hexagonal TiAl [#187], m/n superlattice, m = 1, n = 1; PBEsol; magnetic moment 0.04 μB/atom
trigonal GaBP2 [#156], biaxial ε∥ = +1%, (0001) plane; HSE06@PBE; calculated smallest direct gap 1.746 eV
TaVN2 [P-6m2]; PBEsol; volume 9.6 Å³/atom
half-Heusler HfPdSn; GLLB-SC; electron effective mass 0.43 m_e
MgZnSe2 [P3m1]; rSCAN; calculated smallest direct gap 2.214 eV
tetragonal ScAl2In [#123]; PBE; density of states within about 0.4 eV of the Fermi level 0.379 states/eV per atom; energy of mixing from ScAl3 and ScIn3 in the Pm-3m structure 55.40 meV/atom
cubic Hf3NbC4 [#221]; PBEsol; transverse speed of sound in a polycrystal 4.177 km/s; elastic Debye temperature 601.8 K
zincblende BN, uniaxial strain ∥ [110]: +1.2%; TPSS; electron effective mass 0.38 m_e
hcp Cd; r2SCAN; density of states within about 0.2 eV of the Fermi level 0.205 states/eV per atom; mean Fermi velocity 15.01 10⁵ m/s
tetragonal ordered AgIn0.5Ga0.5 [#123]; PBEsol; lowest optical phonon at the zone centre (negative if imaginary) 61.30 cm⁻¹
cubic TaC; LDA; volume 10.8 Å³/atom [experiment: volume 11.04 Å³/atom (diffraction)]
B2 IrAl; PBEsol (remark: doubtful); density of states within about 0.2 eV of the Fermi level 0.234 states/eV per atom; mean Fermi velocity 3.929 10⁵ m/s
tetragonal HfVGe2 [#123]; r2SCAN (remark: not the ground state; doubtful); bulk modulus 112 GPa
cubic AlAs, uniaxial strain ∥ [001]: -1%; GFN1-xTB (tight binding); volume 21.7 Å³/atom [experiment: unstrained AlAs (F-43m): volume 22.67 Å³/atom (diffraction)]
cubic K2Te [#225]; PBEsol; lowest optical phonon at the zone centre (negative if imaginary) 106.5 cm⁻¹
sphalerite ZnSe, uniaxial strain ∥ [001]: -2%; rSCAN; volume 22.5 Å³/atom [experiment: unstrained ZnSe (F-43m): volume 22.76 Å³/atom (diffraction)]
orthorhombic ordered Si0.5Ge0.5 [#44]; PET-MAD-S 1.6 (machine-learned potential); formation energy 0.12 eV/atom
CuAl3 [P4/mmm]; PBEsol; density of states within about 0.2 eV of the Fermi level 0.294 states/eV per atom; mean Fermi velocity 10.33 10⁵ m/s; shear modulus (Hill average) 52.90 GPa; Young's modulus (Hill average) 134.6 GPa; elastic constant C11 186.0 GPa; elastic constant C12 63.12 GPa
B2 MgPd, biaxial ε∥ = -1%, (001) plane; PBEsol; density of states within about 0.2 eV of the Fermi level 0.405 states/eV per atom; Drude plasma energy (mean over directions) 7.305 eV; Drude plasma energy (in the basal plane) 6.996 eV; Drude plasma energy (along c) 7.886 eV; resistivity times mean free path, ρλ (mean over directions) 8.490 10⁻¹⁶ Ω m²; resistivity times mean free path, ρλ (in the basal plane) 8.582 10⁻¹⁶ Ω m²
rhombohedral BaCO3 [#160], uniaxial strain ∥ [0001]: +1.5%; r2SCAN; volume 15.0 Å³/atom [experiment: unstrained BaCO3 (Pnma): volume 15.22 Å³/atom (diffraction)]
half-Heusler TiNiSi, uniaxial strain ∥ [001]: +2.4%; PBEsol (remark: doubtful); electron effective mass 0.90 m_e
O3-NaRhO2 [R-3m], -4.5% biaxial strain in the (0001) plane, other dimensions held; PBEsol; calculated smallest direct gap 1.450 eV [experiment: unstrained NaRhO2 (R-3m): band gap 1.8 eV (298 K, UV-vis diffuse reflectance)]
rocksalt NbC, biaxial ε∥ = +1.6%, (111) plane; PBEsol; lowest optical phonon at the zone centre (negative if imaginary) 518.1 cm⁻¹; resistivity from phonons at 300 K (in the basal plane) 20.92 μΩ cm; resistivity from phonons at 300 K (along c) 19.42 μΩ cm; electron-phonon coupling constant λ 0.866; electrons' mean free path at 300 K 3.650 nm [experiment: unstrained NbC (Fm-3m): resistivity 19 μΩ cm, electron–phonon coupling constant 0.61; unstrained NbC (cubic, Fm-3m): resistivity 51 μΩ cm]
hexagonal WTiC2 [#187]; PBE; volume 10.6 Å³/atom
tetragonal ordered Ga0.5Al0.5N [#123], uniaxial strain ∥ [110]: -0.75%; revPBE+D3(BJ); calculated band gap 1.23 eV
alpha-LiAlO2; MACE-MPA-0 (machine-learned potential); volume 8.3 Å³/atom [experiment: LiAlO2 (P41212): volume 10.43 Å³/atom (345 K, diffraction)]
NiAs-type ScTe [P63/mmc], -2.4% uniaxial strain along [0001]; r2SCAN; lowest optical phonon at the zone centre (negative if imaginary) 121.7 cm⁻¹
tetragonal TiTaRu2 [#123]; PBEsol (remark: without LO-TO splitting); highest zone-center phonon 275 cm-1
α-Li2O, biaxial ε∥ = +1%, (001) plane; PBE; electron effective mass 0.61 m_e
trigonal Au2SnIn [#156]; PBEsol (remark: doubtful); density of states within about 0.2 eV of the Fermi level 0.373 states/eV per atom
trigonal K2PtC2 [#164]; PBEsol; calculated smallest direct gap 0.900 eV
L12 Ni3Si; LDA; mean Fermi velocity 1.686 10⁵ m/s